Computed values

[GGA-PBE] MgZn2O3 in P3m1, O-site N (N_O) (site 3 of 6), 5.56% N-doped: net spin moment of the cell = 1 μB, largest spin moment on one atom = 0.433 μB
[LDA] fcc platinum (remark: doubtful): density of states within about 0.4 eV of the Fermi level = 1.503 states/eV per atom
[PBE+D3] As2Se3 (arsenic triselenide) in R-3m: formation energy = -0.13 eV/atom [experimental value: As2Se3 (P21/c): formation enthalpy -85.9 kJ/mol (at 298 K, by fluorine combustion calorimetry)]
[GGA-PBE] Li2AgCu2Cl5 in C2/m: calculated band gap = 1.23 eV
[SevenNet-l3i5 (machine-learned potential)] TiNbO4 in Cmmm, (010)-oriented surface, 10.2 Å thin film: surface energy = 0.57 J/m2
[GGA-PBE] Ni2CuSn in Amm2, Pb substituting for Sn (site 1 of 2), 1 in 8: lattice constant a = 4.305 Å, lattice constant b = 5.377 Å, lattice constant c = 9.384 Å, mean distance from the doped site to its 12 nearest neighbours = 2.731 Å, change in volume per atom = 0.862 %
[GGA-PBEsol] HfZrN2 in P-6m2, (11-20)-oriented surface, 9.5 Å thin film (remark: doubtful: it includes the strain energy of another functional's geometry): surface energy = 2.77 J/m2
[vdW-DF-cx] Hf3S4Se2 in Cm, ultrathin sheet, 1 layer thick (remark: doubtful): electron effective mass = 0.38 m_e
[MACE-MPA-0 (machine-learned potential)] Tm2CdS4 in Fd-3m: formation energy = -1.69 eV/atom
[GGA-PBE] InAl3N4 in P3m1, (11-20)-oriented surface, 8.0 Å thin film (remark: doubtful: it includes the strain energy of another functional's geometry): surface energy = 1.61 J/m2
[PET-OMat-S (machine-learned potential)] WMoSe3Te in P3m1, neutral Te vacancy (V_Te), relative to the pure elements, supercell of 24 atoms (remark: doubtful: it includes the strain energy of another functional's geometry): formation energy = 2.08 eV
[r2SCAN+SOC] α-tungsten disilicide: density of states within about 0.2 eV of the Fermi level = 0.070 states/eV per atom
[PET-OMat-S+D3(BJ) (machine-learned potential)] Ga2TeSe in P-6m2: volume = 27.2 Å³/atom
[GGA-PBEsol] Pb6Zn2Se3Te5 in Amm2: density = 7.919 g/cm³, mean distance to the nearest neighbour = 2.898 Å, lattice constant a = 4.334 Å, lattice constant b = 8.838 Å, lattice constant c = 24.62 Å, mean distance from Zn to its 6 nearest neighbours = 3.027 Å
[r²SCAN] ZnO (zinc oxide) in P42/mnm, (110)-oriented surface, 13.7 Å thin film: electron affinity = 4.63 eV [experimental value: ZnO (wurtzite, P63mc): electron affinity 4.57 eV (298 K)]
[rSCAN] NiSbS (nickel antimony sulfide) in P213, Sb-site Pb (Pb_Sb), 12.5% Pb-doped: density of states within about 0.4 eV of the Fermi level = 0.454 states/eV per atom
[r²SCAN] zinc-blende AlP in F-43m, (110) surface, 3.9 Å film: electron affinity = 3.62 eV
[r²SCAN] TlAs in F-43m, (110)-oriented surface, 13.5 Å thin film: ionization potential = 4.81 eV
[GGA-PBEsol] LiMgN (lithium magnesium nitride) in P42/mmc, (101)-oriented surface, 8.6 Å thin film: electron affinity = 2.09 eV
[r2SCAN+D3(BJ)] LiBi in P4/mmm, (110)-oriented surface, 11.8 Å thin film: work function = 4.04 eV
[HSE06@PBE] CaF2 (calcium fluoride) in Fm-3m, (311)-oriented surface, 9.7 Å thin film: calculated band gap = 7.92 eV [experimental value: bulk CaF2 (Fm-3m): band gap 12.6 eV]
[WC] PtBi2 (platinum dibismuthide) in P31m, Bi-site Sn (Sn_Bi) (site 2 of 3), on 1 of 18 sublattice sites: density of states within about 0.4 eV of the Fermi level = 0.413 states/eV per atom
[GGA-PBEsol] HfSe, (11-20) film, about 9 Å thick, with Te for the outermost Se: calculated band gap = 0.00 eV
[GGA-PBEsol] L10 PtFe in P4/mmm, (110)-oriented surface, 3.8 Å thin film: density of states within about 0.2 eV of the Fermi level = 0.976 states/eV per atom, spin polarisation near the Fermi level = -56.95 %, largest spin moment on one atom = 3.025 μB
[r²SCAN] Al4PAs3 in Pmm2, Al-site Pb (Pb_Al) (next to 4 As), 12.5% Pb-doped: lattice constant a = 4.025 Å, lattice constant b = 8.111 Å, lattice constant c = 5.715 Å, mean distance from the doped site to its 4 nearest neighbours = 2.758 Å, change in volume per atom = 4.888 %
[GGA-PBE] WMoN2 in P3m1, (11-20)-oriented surface, 4.3 Å thin film: density of states within about 0.2 eV of the Fermi level = 0.470 states/eV per atom
[MACE-MPA-0+D3(BJ) (machine-learned potential)] Sn2SeS3 in P-3m1, ultrathin sheet, 2-layer: cleavage energy = 0.35 J/m2
[r2SCAN+SOC] BaHfZn2 in P4/mmm: density of states within about 0.4 eV of the Fermi level = 0.540 states/eV per atom
[rSCAN] MgLu2S4 in I41/amd, Au substituting for Mg, 1 in 4 (remark: doubtful): net spin moment of the cell = 0.338 μB, largest spin moment on one atom = 0.095 μB
[GGA-PBEsol] GaAlO3 in R3c, (11-20)-oriented surface, 7.3 Å thin film: ionization potential = 7.08 eV
[mBJ] Cd2HgS2Te in P3m1, neutral antisite Te on the Hg sublattice (Te_Hg), 24-atom host supercell: calculated widest gap near the Fermi level = 0.494 eV, calculated gap between filled and empty levels = 0.494 eV
[PET-OMat-S (machine-learned potential)] chalcostibite copper antimony disulfide in Pnma, (100)-oriented surface, 15.0 Å thin film: surface energy = 0.37 J/m2